Calculations on Sr2NbO4 in I4/mmm (+2% uniaxial strain along [110]) with r²SCAN yield a minimum optical phonon frequency ω_min at the Γ point (imaginary modes negative) of 80.49 cm⁻¹.
Calculations on dilithium peroxide in Pnma, orthorhombic with PBEsol yield a calculated band-gap energy of 1.95 eV. As measured, LiO (P63/mmc) has an optical gap of 3.0 eV (powder, 295 K, UV/Vis diffuse reflectance).
With PBEsol+SOC, we obtain for MnFe₂ZnN in P4/mmm, tetragonal (under biaxial strain of +1% in the (110) plane) a D(E) averaged from about 0.2 eV below to about 0.2 eV above EF of 1.082 states/eV per atom, a largest single-site spin moment (m_max) of 2.931 μB and a maximum absolute local orbital moment of 0.068 μB.
With HSE06, we obtain for Na₂TlInBr₄ in P2/m, monoclinic (remark: without LO-TO splitting) a top zone-centre optical mode of 142 cm⁻¹.
Calculations on bismuthyl fluoride in P3m1, trigonal with rVV10 yield an enthalpy of formation of -1.73 eV per atom.
Calculations on LaIrGe in P4/nmm, tetragonal with HSE06 (remark: doubtful) yield a calculated lowest direct band-gap energy E_dir of 0.680 eV.
Calculations on HfNbSe3Te in P3m1 with HSE06 yield a D(E) averaged from about 0.2 eV below to about 0.2 eV above EF of 0.411 states/eV per atom.
With PBEsol, we obtain for ZrTa₂W in P4/mmm, tetragonal a Debye temperature from elastic constants of 195.5 K.
With PBEsol, we obtain for KLiBeTe2 in P3m1 an electron effective mass m* of 0.20 m₀.
Calculations on LaTi₂SnC in P4/mmm, tetragonal with r2SCAN+SOC yield a net spin moment of 0.51 μB per atom.
With PET-OMAD-S (machine-learned potential), we obtain for PdAuZn in I4mm, tetragonal ((001)-plane biaxial strain: +2.25%, cell clamped out of plane) a minimum optical phonon frequency ω_min at the Γ point (imaginary modes negative) of 89.14 cm⁻¹.
Calculations on γ′-trinickel aluminide in Pm3̄m, cubic (uniaxially strained by +1% along [001]) with HSE06 (remark: without LO-TO splitting) yield a top zone-centre optical mode of 334 cm⁻¹.